According to DFT-PBEsol, BiPb2TaO6 [C2/m] has a hole effective mass m_h* harmonically averaged over directions of 0.472 m0. According to PET-MAD-S 1.6+D3(BJ) (machine-learned potential), wurtzite GaN [P6_3mc, hexagonal] (biaxially strained by +0.8% in the (11-20) plane) has an average volume per atom of 11.4 Å³ per atom. Experiment gives unstrained GaN (P63mc) a volume of 11.52 Å³/atom (diffraction). At the MACE-MPA-0 (machine-learned potential) level, B2 HfRu [Pm-3m] shows a ΔE_f of -0.81 eV per atom. In the lab, it shows a formation enthalpy of -183.6 kJ/mol (calorimetry). According to DFT-PBEsol, Mg2SnTiO6 [P4mm] has a calculated lowest direct band-gap energy E_dir of 2.591 eV. At the DFT-PBE level, InAl5P6 [Cm, monoclinic] (remark: doubtful) shows a conduction-band effective mass of 0.34 m0. At the DFT (LDA) level, RuNiGa2 [P4/mmm, tetragonal] (remark: without LO-TO splitting) shows a highest-frequency Γ mode without LO–TO splitting of 251 1/cm. According to MACE-MPA-0 (machine-learned potential), Sr3HfTi2O9 [P-3m1, trigonal] (biaxially strained by +1.5% in the (0001) plane) has an E_strain of 5.816 meV/atom and an avg. in-plane stress (+ = tension) of 4.745 GPa. At the rVV10 level, RuNbS4 [P-6m2, hexagonal] shows an elastic stiffness constant C33 of 68.84 GPa and an elastic stiffness constant C44 of 7.43 GPa.